Within TPSS, Al$_{3}$B$_{3}$N$_{4}$Sb$_{2}$ in No. 156 is found to have a calculated E$_{g}$ of 0.00 eV.

Within PET-OMAD-S+D3(BJ) (machine-learned potential), CuTe$_{2}$Cl in No. 14 (remark: doubtful: it relaxed to a cell whose proportions differ from the given one's by over 8%) is found to have a volume per atom of 23.4 A^3/atom. When it is measured, the volume is 27.39 Å³/atom (diffraction).